DFT results

Crystal & Symmetry & Case & lab value & Theory & Remark & Work function Φ [eV] \\
\hline
CuInAl & - & slab cut parallel to the (110) plane, about 9 Å thick & - & LDA & - & 4.61 \\
(11-20)-oriented VMoN2 surface & P-6m2 & 4.2 Å film & - & PBEsol & - & 4.39 \\
(110)-oriented Heusler MnRh2Sn surface & Fm-3m & 8.8 Å film & - & PBEsol & - & 4.67 \\
(010)-oriented HfPtSi surface & Pnma & 5.8 Å film & - & PBEsol & - & 4.60 \\
PdNiGeSi & Pmn21 & (010) surface, 11.5 Å film & - & PBE & - & 4.69 \\
LaNiSi & I41md & (110) surface, 4.4 Å film & - & PBEsol & - & 2.96 \\
WNbS4 & - & two-dimensional structure & - & SCAN & - & 6.10 \\
TiPd2Te4Se2 & P3m1 & two-dimensional structure, 1 layer & - & PBE & doubtful & 5.29 \\
(110)-oriented full-Heusler MnCo2Sb surface & - & 8.4 Å film & - & PBEsol & - & 4.60 \\
NiPt & - & slab cut parallel to the (110) plane, about 12 Å thick ({100} on the underlying cubic axes) & - & PBE & - & 5.27 \\
Na2AgSn & P63/mmc & (10-10) surface, 4.2 Å film & - & WC & - & 2.43 \\
BiSbSTe2 & - & P_Te center (next to 2 Bi and 1 Sb) in a sheet, 25% P & - & PBEsol & doubtful & 5.09 \\
GaSbTe3 & R3m & sheet, 3 layers & - & PBE+D3(BJ) & doubtful & 4.54 \\
alpha-silver difluoride & - & two-dimensional structure, 2 layers & - & LDA & - & 7.18 \\
(100)-oriented ZrTiSi2 surface & Pmn21 & 5.6 Å film & - & PBEsol & - & 3.94 \\
Tl & Im-3m & (111) surface, 12.6 Å film & Tl (β, Im-3m): work function = 3.78 eV (polycrystal, 533 K, photoemission) & RPBE & - & 3.40 \\
Mo & Im-3m & (110) surface, 11.1 Å film & work function = 4.95 eV ((110) face) & LDA & - & 4.79 \\
(111)-oriented NaTl-type LiZn surface & Fd-3m & 7.0 Å film & - & r²SCAN & - & 2.85 \\
Sb & - & (0001) film, about 15 Å thick & - & PBE & - & 4.18 \\
(11-20)-oriented NiCuIn surface & P3m1 & 8.4 Å film & - & PBE & - & 4.28 \\
(0001)-oriented Au2Cu surface & P-3m1 & 20.1 Å film & - & PBE & - & 4.86 \\
(10-11)-oriented tin triphosphide surface & R-3m & 16.3 Å film & - & PBEsol & - & 4.54 \\
(10-10)-oriented LiTlGe surface & P63mc & 15.6 Å film & - & PBEsol & - & 4.05 \\
(100)-oriented PtPdGeSi surface & Pmn21 & 7.2 Å film & - & optB86b-vdW & - & 4.83 \\
NbMoWS6 & P1 & two-dimensional structure, 1 layer & - & PBE+D3(BJ) & - & 5.89 \\
(0001)-oriented Ti3AgS3 surface & P63/mmc & 6.7 Å film & - & LDA & - & 4.19 \\
(110)-oriented NaCl-type yttrium bismuthide surface & - & 11.0 Å film & - & vdW-DF-cx & - & 3.64 \\
AgIn & C2/m & (100) surface, 9.6 Å film & - & optB88-vdW & doubtful: the k-mesh, or the interpolation on it, may be too coarse & 4.25 \\
NiAs-type CrSe & P63/mmc & (10-10) surface, 6.5 Å film & - & BLYP & not the ground state & 4.23 \\
(001)-oriented orthorhombic platinum silicide surface & - & 5.9 Å film & PtSi (Pnma): work function = 4.97 eV & PBEsol & - & 4.74 \\
(110)-oriented B2 TiCo surface & Pm-3m & 10.5 Å film & - & r²SCAN & doubtful & 4.16 \\
tungsten telluride & - & Sb_Te center in a sheet, under +1% of biaxial strain in its plane, 12.5% Sb & - & r²SCAN & doubtful & 4.79 \\